Simulation summary

| formula | space group | case | theory | remark | result | experimental value |
|---|---|---|---|---|---|---|
| BiNbO4 (bismuth niobium oxide) | P21/c | - | r2SCAN+rVV10 | - | volume 14 Å³ per atom | BiNbO4 (P-1): volume 13.55 Å³/atom (diffraction) |
| CsPaSe3 (cesium protactinium selenide) | Pnma | - | HSEsol | - | volume 34 Å³ per atom | - |
| SrMo2SnAs6 (strontium molybdenum tin arsenide) | P-1 | NM calculation | DFT (r2SCAN) | - | formation energy -0.4 eV per atom | - |
| Cs2BaTiSe5 | P212121 | - | rev-vdW-DF2 | - | volume 32 Å³ per atom | - |
| Zr2SnO5 (zirconium tin oxide) | P21/c | - | r2SCAN+rVV10 | - | volume 13 Å³ per atom | - |
| Cu3Te4Cl4 | Cmce | - | optB86b-vdW | - | formation energy -0.4 eV per atom | - |
| GeSi2Te5 | P21/c | - | r2SCAN+rVV10 | - | volume 34 Å³ per atom | - |
| As2S3 | R3c | NM calculation | r2SCAN+rVV10 | - | calculated least direct gap 1.79 eV | As2S3 (phase not stated): smallest direct gap 2.9 eV (single crystal, 10 K, strong direct-transition edge, optical absorption) |
| Al2RhSe5 (aluminum rhodium selenide) | Pmn21 | - | r2SCAN+rVV10 | - | volume 23 Å³ per atom | - |
| Ti2Co2H (titanium cobalt hydride) | Cmce | - | a learned potential, quasi-harmonic to first order, on a structure that the potential relaxed and DFT didn't | - | mean linear thermal expansion at 300 K by a learned potential 10.2 10⁻⁶/K; mean Grüneisen parameter at 300 K by a learned potential 1.64; thermal pressure coefficient at 300 K by a learned potential 4.81 MPa/K; thermal expansion along a at 300 K by a learned potential 31.3 10⁻⁶/K; thermal expansion along b at 300 K by a learned potential -23.3 10⁻⁶/K; thermal expansion along c at 300 K by a learned potential 22.7 10⁻⁶/K | - |
| Gd2SnO5 (gadolinium tin oxide) | P212121 | - | r2SCAN+rVV10 | the magnetic order is undecided | magnetic moment 0.0 μB per atom | - |
| Cr4Si3 (chromium silicide) | P2/m | - | DFT (r2SCAN) | - | calculated band gap 0.0 eV | - |
| (210)-oriented intermetallic V5Rh3 surface | P-4m2 | - | DFT (r2SCAN) | - | work function 4.2 eV | - |
| intermetallic Ti4MnIn3 | P4/mmm | - | DFT (r2SCAN) | - | calculated band gap 0.0 eV | - |
| (231)-oriented intermetallic W4Al surface | I4/m | - | DFT (r2SCAN) | - | work function 4.5 eV | - |
| intermetallic MnFe5 | P63mc | - | DFT (r2SCAN) | - | volume 12 Å³ per atom | - |